First-principles data

Mg2Hg2ZnSe5 [R3m]
functional: PET-OMat-S (machine-learned potential)
volume per atom: 28 Å³/atom

NbIr2Al5 [I4/mmm]
functional: SCAN+rVV10
volume per atom: 15 Å³/atom

Ga2Al4P3As3 [P3m1]
functional: DFT (r2SCAN)
volume per atom: 22 Å³/atom

Ti3Mo [Cmcm]
functional: EAM (force field)
volume per atom: 17 Å³/atom

UCu2P2O10 [C2/m], (010)-plane biaxial strain: +3%
functional: DFT (r2SCAN)
volume per atom: 14 Å³/atom

Ru3PtPdNi7 [Pmmm]
functional: SevenNet-l3i5 (machine-learned potential)
volume per atom: 13 Å³/atom

CsBrF2 [P63/mmc]
functional: BEEF-vdW
volume per atom: 34 Å³/atom

LaY2O4 [Cmcm], -1.5% biaxial strain in the (001) plane
functional: HISS
volume per atom: 14 Å³/atom

PdSn4 [Ccce], +2% uniaxial strain parallel to [100]
functional: PET-MAD-S 1.6 (machine-learned potential)
volume per atom: 24 Å³/atom
experimental value: unstrained PdSn4 (Ccce): volume = 23.55 Å³/atom (diffraction)

Ta [Pm-3n]
functional: DFT-PBEsol
volume per atom: 18 Å³/atom
experimental value: Ta (P-421m): volume = 18.34 Å³/atom (diffraction)

LiNbO3-type TiMnO3, at 10 GPa
functional: PET-OMat-S (machine-learned potential)
volume per atom: 10 Å³/atom
experimental value: TiMnO3 (R-3) at ambient pressure: volume = 10.89 Å³/atom (diffraction)

HfZrSiO6 [P3m1]
functional: DFT (r2SCAN)
volume per atom: 10 Å³/atom